With PET-OMat-S+D3(BJ) (machine-learned potential), we obtain for In<sub>4</sub>AsPSb<sub>2</sub> in Pm, #6 a Hill-averaged shear modulus G<sub>H</sub> of 23.55 GPa, a VRH Young's modulus of 60.73 GPa, a frequency of the highest optical mode at Γ in the computed cell of 294.0 cm^-1, an alloy formation enthalpy from the Pmn21 parent compounds In<sub>2</sub>AsSb and In<sub>2</sub>PSb of 1.352 meV per atom, a ν<sub>VRH</sub> of 0.289 and a Vickers hardness (empirical model) of 3.556 GPa.
Calculations on Pt4NiSi5 in P3m1 with DFT-PBE yield a lattice parameter a of 3.784 Å and a lattice parameter c of 12.91 Å.
With rev-vdW-DF2, we obtain for neutral antisite Re on the S sublattice (site 3 of 4) in NbW2ReS8 in Pmm2 (supercell size: 24 atoms) a calculated HOMO-LUMO energy gap ΔE<sub>HL</sub> of 0.000 eV.
As measured, MgH2 (P42/mnm) has a formation enthalpy of -75.3 kJ/mol (298.15 K). Calculations on α-MgH2 in P42/mnm with r2SCAN+D3(BJ) (remark: doubtful: it includes the strain energy of another functional's geometry) yield a heat of formation of -0.3 eV per atom.
Calculations on NiAs-type SnCu in P63/mmc with DFT-PBE yield a mean density of states in a window of roughly ±0.2 eV centred on E<sub>F</sub> of 0.332 states/eV per atom and an average v<sub>F</sub> of 11.06 10⁵ m/s.
Calculations on the (100) face of lautite (CuAsS) in Pnma, #62 (5.6 Å slab) with DFT-r2SCAN yield a calculated direct band gap of 0.501 eV.
With PET-OMAD-S (machine-learned potential), we obtain for TiPtSi<sub>2</sub> (100) in Pmn2<sub>1</sub>, #31 (4.0 Å slab) a γ<sub>surf</sub> of 1.4 J m-2.
Calculations on GeSiO<sub>4</sub> in C2, #5 with HSE06@PBE yield a calculated direct band gap of 6.176 eV.
Calculations on Ga<sub>2</sub>PAs (100) in C2/m, #12 (13.1 Å slab) with PBEsol+D3(BJ) yield a conduction band minimum below the vacuum level of 4.6 eV.
With PBE+D3, we obtain for a neutral P vacancy in Si3P4 in I-43d (28-atom cell, Si-rich) (remark: doubtful: it includes the strain energy of another functional's geometry) a formation energy E<sub>f</sub> of 1.9 eV.
Calculations on HfSiC<sub>2</sub> (11-20) in P3m1, #156 (10.0 Å slab) with HSE06@PBE yield an E<sub>vac</sub> − E<sub>VBM</sub> of 4.1 eV.
Calculations on the N<sub>C</sub> defect (site 6 of 6) in SnSi<sub>5</sub>C<sub>6</sub> in P3m1, #156 (on 1 of 24 sublattice sites) with DFT-PBE (remark: doubtful: it includes the strain energy of another functional's geometry) yield an energy of substitution of 0.0 eV.
Calculations on the v<sub>Sn</sub><sup>×</sup> defect in GeSiCSn in P3m1, #156 (36-atom simulation cell) with LAK yield a mean density of states in a window of roughly ±0.4 eV centred on E<sub>F</sub> of 0.197 states/eV per atom.
In the lab, bulk CdS (hexagonal (wurtzite), P63mc) shows a band gap of 2.44 eV (powder, UV-Vis diffuse reflectance). Calculations on NaCl-type CdS (110) (13.3 Å slab) with DFT-r2SCAN yield a calculated band gap E<sub>g</sub> of 0.2 eV.
With PBE+D3(BJ), we obtain for CdHgBe<sub>2</sub>S<sub>4</sub> in P3m1, #156 (remark: doubtful: it includes the strain energy of another functional's geometry) a heat of formation of -0.6 eV per atom.
With DFT (LDA), we obtain for trigonal FeGa<sub>2</sub>S<sub>4</sub> a magnetic moment of 0.5 μB per atom.
Calculations on NbW<sub>2</sub> (100) in Fmmm, #69 (6.4 Å slab) with DFT-r2SCAN yield a work function φ of 4.1 eV.
When Si (Fd-3m) is measured, the volume is 20.02 Å³/atom (298 K, diffraction). With SevenNet-l3i5 (machine-learned potential), we obtain for Si a volume per atom of 20 A^3/atom.
Calculations on the v<sub>Si</sub><sup>×</sup> defect (next to 3 C) in Si<sub>2</sub>CGe in P3m1, #156 (32-atom simulation cell) with GFN1-xTB (tight binding) yield a mean density of states in a window of roughly ±0.4 eV centred on E<sub>F</sub> of 0.175 states/eV per atom.
Calculations on the v<sub>Te</sub><sup>×</sup> defect in rock-salt SnTe (32-atom simulation cell) with DFT-r2SCAN yield an avg. 1NN radial relaxation around the defect (+ outward, − inward) of -0.224 Å and a greatest distance moved by any host atom of 0.674 Å.
Calculations on the (010) surface of Nb2AsP in Pc (14.3 Å film) with WC (remark: doubtful: the gap is so narrow that the bands may be crossed or inverted) yield a calculated band gap E<sub>g</sub> of 0.0 eV.
With MACE-MPA-0 (machine-learned potential), we obtain for Na2TaNbO6 in Fm-3m a volume per atom of 13 A^3/atom.
With LDA (VWN), we obtain for the Ge<sub>Si</sub> defect in Co<sub>2</sub>FeSi in Fm-3m, #225 (with 12.5% germanium) (remark: doubtful) a mean density of states in a window of roughly ±0.4 eV centred on E<sub>F</sub> of 0.859 states/eV per atom and a degree of spin polarisation around E<sub>F</sub> of -48.85 %.
Calculations on InTe-I (100) (12.9 Å slab) with DFT-r2SCAN yield an E<sub>vac</sub> − E<sub>VBM</sub> of 5.2 eV.